Computed values

orthorhombic NbO4W (Cmmm, No. 65) / PBE / longest center-to-vertex distance in the W coordination polyhedron: 2.054 Å
hexagonal ordered MnSe0.5Te0.5 (P-6m2, No. 187), -2.4% uniaxial strain along [0001] / SevenNet-l3i5 (machine-learned potential) / volume: 21 A^3/atom
rhombohedral Ba2BiO6Ta, -2% uniaxial strain along [1-100] / vdW-DF2 (remark: doubtful: the cells may differ in a second way, such as a distortion that only some of them made, so their differences needn't come from the stated change) / calculated VBM–CBM gap: 2.6 eV; vs experiment: Ba2BiO6Ta (R-3): band gap = 3.2 eV (film, 40 nm, optical absorption)
CaF2-type cobalt disilicide, at 6 GPa / PBE / volume: 12 A^3/atom; vs experiment: CoSi2 (Fm-3m) at ambient pressure: volume = 12.87 Å³/atom (diffraction)
tetragonal ordered Mg0.5Zn0.5F2 (I41/amd, No. 141) / PBE / volume: 11 A^3/atom
monoclinic CdMg5Te6 (C2, No. 5), +2% uniaxial strain along [010], other dimensions held / LDA / electron effective mass m*: 0.40 mₑ
Bi2STe2, sheet, +3.6% uniaxial strain along a shortest lattice vector / r2SCAN / hole eff. mass (directional harmonic avg.): 0.267 mₑ / energy relative to the unstrained structure: 7.845 meV atom⁻¹ / uniaxial stress (tension positive): 2.188 N/m
cubic HfNiSi (F-43m, No. 216) / PBEsol (remark: without LO-TO splitting) / ω_max(Γ): 310 cm^-1
ordered Hf0.5Zr0.5Se2, sheet, +2% biaxial strain in its plane / PBE / CBM depth below vacuum: 5.0 eV
monoclinic AuIn5Ni2Pd2 (Pm, No. 6), -1% biaxial strain in the (001) plane / PBEsol / longest center-to-vertex distance in the Ni coordination polyhedron: 3.266 Å / (001) out-of-plane strain: 1.325 %
orthorhombic BaO7Pb2Zr (Imma, No. 74) / HSE06@PBE / calculated VBM–CBM gap: 1.7 eV
Ba2HgCuO4 (P4/mmm) / PBEsol / volume: 18 A^3/atom
CuAsSe2 (R3m) / SevenNet-0 (machine-learned potential) (remark: doubtful: it relaxed to a cell whose proportions differ from the given one's by over 8%) / volume: 25 A^3/atom
ordered In0.5Ga0.5S, sheet / PBE+D3(BJ) / minimum optical phonon frequency ω_min at the Γ point (imaginary modes negative): 53.33 cm^-1
TaReS2Se2 (P-6m2) / rev-vdW-DF2 / mean density of states in a window of roughly ±0.2 eV centred on EF: 0.738 states/eV per atom
SiGe (Pmm2), +3% biaxial strain in the (001) plane / rev-vdW-DF2 / volume: 23 A^3/atom
orthorhombic ordered Ge0.875Si0.125 (Cmm2, No. 35), +2% biaxial strain in the (001) plane / r2SCAN (remark: doubtful: the gap is so narrow that the bands may be crossed or inverted) / calculated smallest valence-to-conduction band gap at the same k-point: 0.145 eV
ZrCu (P-6m2) / PBEsol / enthalpy of formation: 0.2 eV per atom
ReTe2 (Pa-3) / LDA / mean density of states in a window of roughly ±0.4 eV centred on EF: 0.976 states/eV per atom / energy per atom referenced to the R3m structure: -3.89 meV atom⁻¹
trigonal Co8Nb2TaTi (P3m1, No. 156) / PBEsol / lattice parameter a: 4.689 Å / cell parameter along the c axis: 7.611 Å / density: 10.15 g cm⁻³ / mean nearest-neighbour (NN) spacing: 2.456 Å
cubic perovskite lead titanate, started as Pm-3m / r2SCAN / volume: 12 A^3/atom; vs experiment: PbTiO3 (P4mm): volume = 12.63 Å³/atom (diffraction)
orthorhombic barium nickel fluoride (Cmc21, No. 36), -1.5% uniaxial strain along [100] / PET-OMat-S (machine-learned potential) / volume: 15 A^3/atom; vs experiment: unstrained BaNiF4 (Cmc21): volume = 14.59 Å³/atom (296 K, diffraction)
orthorhombic hafnium silicate (Cmmm, No. 65), -1.5% uniaxial strain along [001] / PBE (remark: without LO-TO splitting) / ω_max(Γ): 835 cm^-1; vs experiment: unstrained HfSiO4 (I41/amd): highest zone-centre phonon = 1018 cm⁻¹ (Raman spectroscopy)
tetragonal ordered In0.5Sc0.5N (P-4m2, No. 115) / PBE / calculated smallest valence-to-conduction band gap at the same k-point: 2.043 eV
orthorhombic ordered Hg0.25Zn0.75Se0.5Te0.5 (Pmm2, No. 25), +0.5% uniaxial strain along [100] / PET-MAD-S 1.6+D3(BJ) (machine-learned potential) / energy relative to the unstrained structure: 0.131 meV atom⁻¹ / tension-positive uniaxial stress: 0.310 GPa
tetragonal ordered Ta0.5Nb0.5Ru3 (P4/mmm, No. 123) / PET-OMAD-S (machine-learned potential) / enthalpy of formation: -0.2 eV per atom
monoclinic GeNbO4 (P2/c, No. 13) / MACE-MPA-0 (machine-learned potential) / enthalpy of formation: -2.1 eV per atom
trigonal HfPtSe6Ti (P3m1, No. 156), +1.5% biaxial strain in the (0001) plane / vdW-DF / mean density of states in a window of roughly ±0.2 eV centred on EF: 0.206 states/eV per atom
monoclinic ordered HfS0.5Se0.5Te (Cm, No. 8), -1% biaxial strain in the (100) plane / LDA / mean density of states in a window of roughly ±0.4 eV centred on EF: 0.225 states/eV per atom
ZrBr4 (P2/c), -1.5% biaxial strain in the (001) plane / HSE06@PBE / calculated smallest valence-to-conduction band gap at the same k-point: 4.163 eV
orthorhombic CNTi2 (Pmmm, No. 47), P4/mmm order / GFN1-xTB (tight binding) / energy per atom referenced to the Pmmm atomic arrangement: -3.969 meV atom⁻¹
trigonal ordered Al0.5In0.5GaO3 (P-3m1, No. 164), +1.5% biaxial strain in the (10-10) plane, other dimensions held / r2SCAN (remark: doubtful: it includes the strain energy of another functional's geometry) / energy relative to the unstrained structure: 14.02 meV atom⁻¹